DFT results

## orthorhombic LiGeNO (space group #29)
MACE-MPA-0 (machine-learned potential) results
softest optical mode frequency at q = 0 (negative if unstable): 144.2 1/cm

## monoclinic Ga2Al3NP4 (space group #8), (100)-plane biaxial strain: -1.5%
DFT-PBEsol results
cell length a: 12.31 Å
lattice constant b: 3.650 Å
unit-cell edge length c: 8.968 Å
D_calc: 3.389 g/cc
mean distance to the closest neighbouring atom: 2.172 Å
shortest N–neighbor distance in the first coordination shell: 1.915 Å

## Ge2N2O (space group Cmc21)
DFT-r2SCAN results
cell length a: 9.339 Å
lattice constant b: 5.782 Å
unit-cell edge length c: 5.130 Å
D_calc: 4.538 g/cc
mean distance to the closest neighbouring atom: 1.787 Å
shortest N–neighbor distance in the first coordination shell: 1.824 Å
experiment: a = 9.312, b = 5.755, c = 5.105 Å (time-of-flight neutron diffraction, on the paper's own axes)

## ordered GaSe0.5S0.5, free-standing 2D crystal, in-plane εxx = εyy = +3%
DFT-PBE results
ionization potential: 5.87 eV

## tetragonal MoSiC2 (space group #115), (001)-plane biaxial strain: +2%
DFT-PBE results
cell length a: 3.203 Å
unit-cell edge length c: 4.721 Å
D_calc: 5.075 g/cc
mean distance to the closest neighbouring atom: 1.963 Å
shortest Mo–neighbor distance in the first coordination shell: 2.048 Å
longest Mo–neighbour distance in the first coordination sphere: 2.048 Å

## monoclinic NaCr2S4 (space group #10)
DFT-r2SCAN results
average DOS within approximately ±0.2 eV of the Fermi level: 0.452 states/eV per atom
spin polarization near the Fermi level: 87.94 %
largest single-site spin moment (m_max): 2.645 μ_B

## w-BN (space group P63mc), -1.2% uniaxial strain along [1-100]
DFT-PBEsol results
average electron effective mass: 0.41 mₑ

## tetragonal ordered Al0.5Ga0.5N (space group #123), +0.5% axial strain in the [110] direction
PBE+D3(BJ) results
εs: 30.7